Calculated properties

Compound	Space group	Case	lab value	Theory	Result
NiCoO2	P21/m	-	-	DFT (r2SCAN)	ΔH_f -1.08 eV atom⁻¹
Ba4Pd6Sb17	I-43m, no. 217	(211)-oriented surface	-	DFT (r2SCAN)	E_surf 0.10 J/m2
TiSnS4	P2/m, no. 10	-	-	rev-vdW-DF2	atomic volume 21.1 A^3/atom
TlBaLaSc2Se2S4	Cmmm, no. 65	-	-	hybrid DFT (HSE06)	HSE06 lattice thermal conductivity in the a direction at 300 K from the phonon BTE 0.53 W m-1 K-1; BTE-calculated LTC along the b axis at 300 K using HSE06 1.31 W m-1 K-1; lattice part of the thermal conductivity parallel to c at 300 K (Boltzmann transport theory, HSE06 hybrid DFT) 1.33 W m-1 K-1; κ-weighted median phonon MFP (HSE06, BTE, 300 K) 2.3 nm; direction-averaged LTC in the isotopically pure limit at 300 K (phonon BTE at the HSE06 level) 1.06 W m-1 K-1; 4ph share of the total scattering rate of heat-carrying phonons at 300 K (HSE06 phonon BTE) 14.4 %
NiPtS2Cl2	P-3m1	(0001) surface	-	r2SCAN+rVV10	E_surf 0.14 J/m2
strontium metatantalate	P4/mmm, no. 123	carriers: electrons	-	hybrid DFT (HSE06)	minimum direct CB1–CB2 splitting near the CBM (HSE06, up to 5 eV) 0.08 eV
Zr2CN	I41/amd, no. 141	(100)-oriented surface	-	DFT (r2SCAN)	E_surf 1.63 J/m2
YNb2N4	Cmcm	(131) surface	-	DFT (r2SCAN)	E_surf 1.47 J/m2
Be5Si2N6	C222, no. 21	temperature: 300, mass of: Be, mass: 87.6	-	Boltzmann equation in the hybrid HSE06, with Be's mass set to 87.6	direction-averaged lattice thermal conductivity κ_lat at 300 K from the HSE06 phonon BTE with one element's atomic mass altered 48.45 W m-1 K-1; κ_L along the highest-κ_L direction with one element's mass modified (BTE, HSE06, 300 K) 50.24 W m-1 K-1; lattice thermal conductivity along the least conductive direction at 300 K (BTE, HSE06, atomic mass of one element changed) 45.71 W m-1 K-1; ratio of maximum to minimum directional lattice thermal conductivity at 300 K from the Boltzmann transport equation with HSE06 and a modified atomic mass for one element 1.10; average isotopically pure lattice thermal conductivity at 300 K (BTE, HSE06, atomic mass of one element changed) 48.48 W m-1 K-1; mean relative phonon linewidth at 300 K (BTE, HSE06, one element's mass changed) 0.67 %
MgPtIn	F-43m	-	-	DFT (r2SCAN)	imaginary part of the interband dielectric function averaged over 800–2500 nm 25.9; average 700–1350 nm optical absorption per particle volume for a small spherical nanoparticle in water 2.6 μm² per μm³; average 400–700 nm optical absorption per particle volume for a small spherical nanoparticle in water 31.2 μm² per μm³
ZnGe3Si4As2	I-4m2, no. 119	-	-	DFT (r2SCAN)	bulk elastic modulus 81 GPa
Ra2ZrO4	I4/mmm, no. 139	-	-	G₀W₀@r2SCAN (with r2SCAN's spin-orbit coupling added)	calculated minimum direct band gap (G0W0+SOC) 5.23 eV; calculated ΔE_g (direct minus fundamental, SOC-corrected G0W0) 0.14 eV
double perovskite Sr2AlTaO6	Fm-3m	-	-	hybrid DFT (HSE06)	calculated energy gap 5.23 eV
KMo2O4	P1, no. 1	temperature: 900, bands: hse06, carriers: electrons, doping: 19	-	phonons at Γ and the response to a field (r2SCAN)	total (electronic + ionic) dielectric constant passed to AMSET 66.3; effective polar optical phonon energy 41 meV
BaMn2VO4(AsO4)	I-42d	-	-	r2SCAN+U	density 4.84 g/cm3; formation energy with respect to competing phases -6 meV per atom
Ti2Nb7O9	P4/mmm, no. 123	-	-	r2SCAN+U, with independent particles	imaginary part of the film's refractive index at 365 nm 2.28; n_film(365 nm) 1.91
Dy6WO12	R-3, no. 148	-	-	DFT (r2SCAN)	shear modulus 74.7 GPa; Young's modulus E 194 GPa
LiPtGa	P-3m1	(0001) surface	-	DFT-PBEsol	E_vac − E_F 3.64 eV
cubic lead hafnate	Pm-3m, no. 221	-	PbHfO3 (Pbam): volume 14.12 Å³/atom (diffraction)	r2SCANh	atomic volume 14.0 A^3/atom
Ba5Ta4O15	P-3m1	-	volume 14.29 Å³/atom (298 K, diffraction)	r2SCANh	atomic volume 14.3 A^3/atom
BaSr2Nb4O8Te	P21/m	temperature: 300	-	DFT (r2SCAN)	c-axis lattice thermal conductivity at 300 K from the Boltzmann transport equation with r2SCAN 1.55 W m-1 K-1
YTaB4	P6/mmm, no. 191	(0001)-oriented surface	-	DFT (r2SCAN)	E_surf 2.69 J/m2
CaBi2Te4	R-3m, no. 166	temperature: 300	-	Boltzmann equation in PET-MAD, on a structure that the potential relaxed and DFT didn't	mean LTC at 300 K (phonon Boltzmann equation, machine-learned force field) 1.84 W m-1 K-1; κ_ph at 300 K along the most thermally conductive direction, from the BTE using a machine learning potential (MLP) 2.45 W m-1 K-1; smallest principal value of the MLIP-based BTE lattice thermal conductivity tensor at 300 K 0.63 W m-1 K-1; ratio of maximum to minimum directional lattice thermal conductivity at 300 K from the Boltzmann transport equation with a machine learning interatomic potential 3.89; isotopically pure mean κ_L at 300 K (MLIP, BTE) 1.86 W m-1 K-1; average phonon linewidth-to-frequency ratio at 300 K from the Boltzmann transport equation with a machine-learned interatomic potential 1.97 %
BiAuS2	P3m1, no. 156	-	-	rev-vdW-DF2	atomic volume 24.3 A^3/atom